the gold tin selenide Au2SnSe3 (space group #9) was studied in r²SCAN+rVV10, where its cell volume per atom equals 26.1 A^3/atom.

ZrSi2O6 (space group #15) was studied in HSE06, where its calculated electronic band gap equals 5.96 eV.

the Eu-Tl compound Eu3Tl2 (space group #127) was studied in r²SCAN+rVV10, where its calculated electronic band gap equals 0.00 eV.

Within r²SCAN+DMFT at 600 K with a fixed double counting, paramagnetic, W2Mn3Si (space group P63/mmc) (double counting: fixed, kelvin: 600) is found to have a band gap of the paramagnetic state from DMFT of 0.0 eV.

Within r2SCAN, Pd4CuGa (space group Cmmm) is found to have a cell volume per atom of 14.1 A^3/atom.

The (110) face of sodium germanide Na15Ge4 (space group #220) was studied in r2SCAN, where its r2SCAN molecular adsorption energy of NH3 equals -0.61 eV.

the manganese indium aluminum selenide MnInAlSe4 (space group #82) was studied in r²SCAN, for its lowest face, where its surface energy equals 0.48 J/m2.

the Pd-Be compound Pd32Be (space group #221) (without spin polarization) was studied in r2SCAN, where its density ρ equals 11.63 g/cm³, its cohesive energy (E_coh) equals 4.10 eV atom⁻¹ and its density of states at the Fermi level equals 2.082 per eV per atom.

the neodymium scandium zirconium oxide NdSc3Zr4O14 (space group #166) was studied in r2SCAN, where its compression modulus equals 177 GPa.

Within a hydrogen-like model (on r²SCAN+rVV10's band mass), an Al interstitial in ordered MgSe0.75S0.25 (space group #160) (remark: a hydrogen-like estimate) is found to have a donor level below the CBM (HSE06) of 0.07 eV.

Within HSE06+D3, the cadmium beryllium selenide Cd3BeSe4 (space group #215) is found to have a net spin moment of 0.00 μB/atom.

FeRu16Si15 (space group Fm-3m) was studied in r2SCAN, where its net spin moment equals 0.11 μB/atom.

Within LDA, BaYMg17 (space group R3m) is found to have a net spin moment of 0.00 μB/atom.

Sr5Sn2N6 (space group C2/c) was studied in HSE06, where its net spin moment equals 0.00 μB/atom.

the scandium gallium oxide Sc3GaO6 (space group #148) was studied in HSE06 with spin-orbit coupling where it matters, over all directions, where its electron effective mass equals 3.00 m₀.

the praseodymium tungsten oxide Pr2W2O9 (space group #14) was studied in HSE06, where its cell volume per atom equals 13.1 A^3/atom. As measured, it has a volume of 12.95 Å³/atom (diffraction).

Nd2ThSi4 (space group Immm) was studied in r2SCAN, where its cell volume per atom equals 22.5 A^3/atom.

Within r²SCAN+rVV10, AlGeSe3 (space group #162) is found to have an elongation of the equilibrium crystal shape of 1, a flatness of the equilibrium crystal shape of 3.45, a largest {hkl} Wulff area fraction of 58 %, a weighted surface energy of the Wulff shape of 0.27 J/m2, a formation energy E_f of 5 nm NPs of -0.557 eV atom⁻¹ and a sphericity of the equilibrium crystal shape of 0.73.

The (010) surface of La2SiO5 (space group P21/c) was studied in r2SCAN, where its E_surf equals 0.89 J/m2.

Within r2SCAN, calcium metavanadate (20-1) (space group #12) is found to have a VBM depth below vacuum of 8.55 eV.

the Mn-Co-Sn compound Mn2CoSn3 (space group #65) (double counting: fixed, kelvin: 600) was studied in r²SCAN+DMFT at 600 K with a fixed double counting, paramagnetic, where its band gap of the paramagnetic state from DMFT equals 0.0 eV, its largest persistent on-site moment along one axis in the paramagnetic DMFT solution equals 2.82 μ_B and its largest unscreened (instantaneous) local moment along one axis within DMFT equals 3.16 μ_B.

Within r2SCAN, H-type lanthanum disilicate (100) (space group #2) is found to have a VBM depth below vacuum of 6.94 eV.

Within r2SCAN, the lead zirconium sulfide PbZrS3 (space group #62) is found to have a cell volume per atom of 24.6 A^3/atom. Experiment gives it a volume of 23.63 Å³/atom (diffraction).

Within r²SCAN+rVV10, the scandium silicide Sc5Si3 (space group #193) is found to have a calculated electronic band gap of 0.00 eV. Experimentally, it has a band gap of 0 eV (metallic, no gap).

Within HSEsol, Mg3Cd8SnTe12 (space group P1) is found to have a net spin moment of 0.00 μB/atom.

Within r2SCAN, Y2Ta3Si4 (space group P21/c) is found to have a cell volume per atom of 17.8 A^3/atom.

Hf3TiO8 (space group I-42m) was studied in HSE06, where its static relative permittivity equals 39.7.

Within r2SCAN, NdNiAl2 (space group Cmcm) is found to have a current spin polarisation (positive for majority spin) of 0.00 %, a lowest intraband plasma frequency over all polarization directions of 3.02 eV, a plasma frequency maximized over polarization directions of 4.37 eV, a resistivity scaling figure of merit ρ0 × λ of 17.8 10⁻¹⁶ Ω m², a ρλ figure of merit along the optimum axis of 13.6 10⁻¹⁶ Ω m² and a resistivity scaling figure of merit ρ0 × λ (worst axis) of 26.3 10⁻¹⁶ Ω m².

the strontium nickel vanadium oxide SrNi2V2O8 (space group #110) was studied in r²SCAN+U, where its net spin moment equals 0.00 μB/atom.

Within r2SCAN, AgSbTeO6 (space group Imma) is found to have a net spin moment of 0.00 μB/atom.

Ga2AlN3 (space group Imm2) was studied in HSE06, where its electron complexity factor (HSE06) equals 1, its smallest principal electron effective mass (HSE06) equals 0.24 m₀, its HSE06 electron effective mass along the heaviest direction equals 0.25 m₀, its smallest HSE06-calculated vertical energy difference between the electron band and the next band near the CB edge equals 2.95 eV, its assured electron complexity factor (HSE06) equals 1 and its assured conduction-band density of states effective mass at the HSE06 level equals 0.24 m₀.

CuMgV2O7 (space group P2/c) was studied in HSE06, where its calculated direct gap Eg^dir equals 3.52 eV.